TiTaAl4 (space group P2/m, No. 10); GGA-PBE (remark: doubtful: it includes the strain energy of another functional's geometry); E_form -0.32 eV per atom
TaSiC2 (space group R3m, No. 160); GGA-PBEsol; cell parameter a 3.190 Å; unit cell dimension c 16.57 Å; D_calc 7.950 g/cm3; mean NN distance 1.956 Å; closest atom–atom distance 1.917 Å
NaScN2I2 (space group P4/mbm); r²SCAN; density of states within about 0.4 eV of the Fermi energy 0.351 states/eV per atom
CoNiAl (space group P3m1), (11-20) surface, 3.9 Å film; GGA-PBE; magnetic moment 0.55 Bohr magnetons per atom
3R-WS2, isolated sheet, 5L; HSE; calculated lowest direct bandgap 2.159 eV [expt.: bulk WS2 (3R, R3m): smallest direct gap 2.06 eV (77 K, A exciton transition energy, exciton binding not added)]
Ga2AlAs3 (space group P3m1, No. 156), As_i^×, 24-atom simulation cell; GGA-PBEsol (remark: doubtful: the moment doesn't fit the electron count, so bands are partly filled on this k-mesh); cell spin magnetic moment 0.667 μB; highest spin magnetic moment among all atomic sites 0.182 μB
SnPtSe4 (space group P2/m, No. 10), Bi_Se (next to 1 Pt and 2 Sn), 1 out of 16; GGA-PBEsol (remark: doubtful: it includes the strain energy of another functional's geometry); substitution energy 0.97 eV
hexagonal graphite (C), B_C (site 1 of 2), 1 out of 36; PET-OMat-S (machine-learned potential) (remark: doubtful: it includes the strain energy of another functional's geometry); substitution energy 0.87 eV
Mo2S3Se (space group P3m1, No. 156), Vac_Mo^× (next to 6 S), 24-atom supercell, referenced to the pure elements; PET-OMat-S+D3(BJ) (machine-learned potential); defect formation enthalpy ΔH_f 6.59 eV
RuCoNiGe6 (110) surface (space group Imm2, No. 44), film 9.8 angstroms in thickness; SevenNet-l3i5 (machine-learned potential); E_surf 0.76 J m-2
Zn4SeS3 (space group P-43m, No. 215), Ga_Zn, 1 out of 16; GGA-PBEsol (remark: doubtful); cell spin magnetic moment 0.924 μB
eta2-AlCu (space group C2/m, No. 12), Zn_Cu (site 3 of 3), 1 out of 15; GGA-PBE; density of states within about 0.4 eV of the Fermi energy 0.203 states/eV per atom
beta-Ti3Au (space group Pm-3n), Zn substituting for Au, 1 in 8; r²SCAN; density of states within about 0.4 eV of the Fermi energy 0.996 states/eV per atom
monteponite (CdO); GGA-PBEsol; average volume per atom 13.0 Å³/atom [expt.: volume 12.94 Å³/atom (diffraction)]
B1 LaTe, I_Te, 1 out of 16; rSCAN (remark: doubtful: it includes the strain energy of another functional's geometry); substitution energy 1.18 eV
Ga6Te3Se2S, isolated sheet; GGA-PBEsol (remark: doubtful: the cell and its end members may not have kept one structure); E_mix (reference: Ga2TeSe and Ga2TeS sheets of the same type) -1.645 meV/atom
Ge2SiN4 (space group P21/m), (010) surface, 7.6 Å film; DFT-LDA (remark: doubtful: it includes the strain energy of another functional's geometry); E_surf 2.55 J m-2
ZrNI (space group R-3m), sheet, 1 layer; PBE+D3(BJ); calculated lowest direct bandgap 1.811 eV
SnSiO4 (100) surface (space group Pmn2_1, No. 31), film 4.4 angstroms in thickness; PBEsol+D3(BJ); VBM depth below vacuum 6.90 eV
GaAl5As6 (space group Cm, No. 8), Pb_Al (site 4 of 5), 10% Pb doping; r²SCAN; cell parameter a 15.03 Å; b-axis length 4.053 Å; unit cell dimension c 9.669 Å; average distance from the dopant site to its 4 nearest neighbors 2.755 Å; change in cell volume per atom 3.303 %
BeTe (space group F-43m), (110) surface, 6.0 Å film; HSE; electron affinity (EA) 4.07 eV
W2Mo (001) surface (space group I4/mmm, No. 139), film 9.5 angstroms in thickness; optB88-vdW; calculated energy band gap 0.00 eV
half-Heusler ScAuSn (space group F-43m), (110) surface, 4.5 Å film; HSE (remark: doubtful: the step to a band edge, which was taken from another method's bands, may not hold here); VBM depth below vacuum 4.18 eV
Hf2ZrC3 (space group P-3m1, No. 164); PW91; density of states within about 0.2 eV of the Fermi energy 0.139 states/eV per atom